With DFT (PBEsol), we obtain for ReCoGe2 (P21) an average Ge-site bond length (first coordination sphere) of 2.418 Å.

With rSCAN, we obtain for SiC (P3m1) an electronic density of states near the Fermi level (within about 0.2 eV) of 0.253 states/eV per atom.

Calculations on InAlN2 (P3m1) with DFT (r2SCAN) yield an atomic volume of 12.9 Å³/atom.

Calculations on magnesium metagermanate (MgGeO3) (C2/m) (under biaxial strain of -1.5% in the (001) plane) with DFT (PBEsol) yield a strain energy of 3.238 meV atom⁻¹ and an average in-plane normal stress (+ tensile, − compressive) of -3.309 GPa.

Calculations on KLaZr2O6 (Pmma) with DFT (PBE) yield an E_f of -3.24 eV atom⁻¹.

With PET-MAD-S 1.6 (machine-learned potential), we obtain for Al3B2P3Sb2 (R3m) (under 4 GPa pressure) an atomic volume of 18.8 Å³/atom.

With HSE06@PBE, we obtain for Mg2ZnO3 (P-3m1) (under biaxial strain of -1% in the (0001) plane) a theoretical Eg (direct) of 5.475 eV.

Experimentally, KCaCO3F (P-6m2) has a volume of 14.34 Å³/atom (295 K, diffraction). Calculations on KCaCO3F (P-6m2) with DFT (r2SCAN) yield an atomic volume of 14.2 Å³/atom.

Calculations on OsAs2 (Pnnm) (keeping the CoAs2 lattice) with DFT (PBE) yield a mean NN distance of 2.339 Å and an average Os-site bond length (6 nearest neighbors) of 2.394 Å.

In the lab, unstrained CdSnO3 (perovskite) shows a band gap of 3.0 eV. Calculations on cadmium metastannate (CdSnO3) (C2/m) (under biaxial strain of -3% in the (001) plane) with HSE06@PBE yield a theoretical bandgap energy of 2.06 eV.

With MACE-MPA-0 (machine-learned potential), we obtain for NbMoN2 (P4/mmm) (remark: without LO-TO splitting) a highest-frequency Γ mode without LO–TO splitting of 349 cm^-1.

With DFT (r2SCAN), we obtain for Ni2GeSi (Pmc21) an atomic volume of 12.6 Å³/atom.